First-principles data

monoclinic VSrO$_{3}$ (P2$_{1}$/m) by r2SCAN meta-GGA → calculated bandgap energy 0.64 eV
Au4Ag3Sn2 (C2/m), (100) surface, 8.7 Å film by HSE06 hybrid DFT → calculated bandgap energy 0.00 eV
ScSbTe (I4/mmm), (100) surface, 8.3 Å film by r2SCAN+D3(BJ) (remark: doubtful: the cell isn't fully relaxed) → calculated bandgap energy 0.00 eV
Mg$_{2}$BaGe$_{2}$, slab model of the (100) surface, with a thickness of about 9 Å by HSE12 → calculated bandgap energy 0.00 eV
orthorhombic Pd$_{3}$Te$_{2}$ (Cmcm), (110) slab, 14.8 Å thick film by HSE06 hybrid DFT → calculated bandgap energy 0.00 eV
Sc2Ni6B (Fm-3m), (111) surface, 17.3 Å film by HSE06 hybrid DFT → calculated bandgap energy 0.00 eV
cubic Pt$_{2}$YMg (Fm$\bar{3}$m), (110) slab, 9.4 Å thick film by HSE06 hybrid DFT → calculated bandgap energy 0.00 eV
monoclinic BaC$_{2}$ (C2/c), (010) slab, 7.1 Å thick film by HSE06 hybrid DFT (remark: doubtful: the cells may differ in a second way, such as a distortion that only some of them made, so their differences needn't come from the stated change) → calculated bandgap energy 3.12 eV
monoclinic ordered Cs$_{0.4}$Li$_{0.6}$Br (C2/m), (010) slab, 6.5 Å thick film by DFT (PBEsol) → calculated bandgap energy 4.00 eV
monoclinic Cu$_{2}$CdO$_{3}$ (P2/m) by SCAN → calculated bandgap energy 0.00 eV
monoclinic Al$_{5}$Cu$_{4}$Co (C2/m), (010) slab, 4.0 Å thick film by DFT (PBEsol) → calculated bandgap energy 0.00 eV
cubic PdRuAs (F$\bar{4}$3m) by r2SCAN meta-GGA → calculated bandgap energy 0.00 eV
VRuCoGa (F-43m) by DFT (PBEsol) → calculated bandgap energy 0.00 eV
tetragonal Al$_{3}$ZnRu$_{2}$ (P4/mmm) by HISS+SOC → calculated bandgap energy 0.00 eV
tetragonal K$_{3}$OBr (P4/mbm) by HSE06 hybrid DFT → calculated bandgap energy 2.14 eV
monoclinic ordered Hf$_{0.5}$Zr$_{0.5}$S$_{0.5}$Se$_{1.5}$ (Cm), 2D form, 2-layer by HISS → calculated bandgap energy 1.60 eV
trigonal GaSc$_{2}$F$_{9}$ (P$\bar{3}$m1) by GW (G0W0 from HSE06) → calculated bandgap energy 11.71 eV
orthorhombic PdSr$_{3}$Ba$_{2}$ (Immm) by HSE06 hybrid DFT → calculated bandgap energy 0.00 eV
tetragonal InPtMg (I4mm), (100) slab, 5.2 Å thick film by DFT (PBEsol) → calculated bandgap energy 0.00 eV
orthorhombic Co$_{2}$Sc$_{7}$S$_{2}$ (Imm2), (010) slab, 13.5 Å thick film by HSE06 hybrid DFT → calculated bandgap energy 0.00 eV
tetragonal Zr$_{2}$Hf$_{3}$CN$_{4}$ (I4/mmm), (110) slab, 6.8 Å thick film by HSE12s → calculated bandgap energy 0.00 eV
hexagonal Bi$_{2}$PdCa$_{6}$ (P$\bar{6}$2m), (10$\bar{1}$0) slab, 21.7 Å thick film by DFT (PBEsol) → calculated bandgap energy 0.00 eV
tetragonal Pd$_{2}$Pt$_{2}$Ca$_{2}$P$_{3}$ (I$\bar{4}$m2), (100) slab, 8.2 Å thick film by optB88-vdW → calculated bandgap energy 0.00 eV
orthorhombic BeGeN$_{2}$ (Pna2$_{1}$), (010) slab, 11.8 Å thick film by HISS+SOC → calculated bandgap energy 4.63 eV [lab value: bulk BeGeN2 (Pmc21): band gap = 4.9 eV (powder, diffuse reflectance)]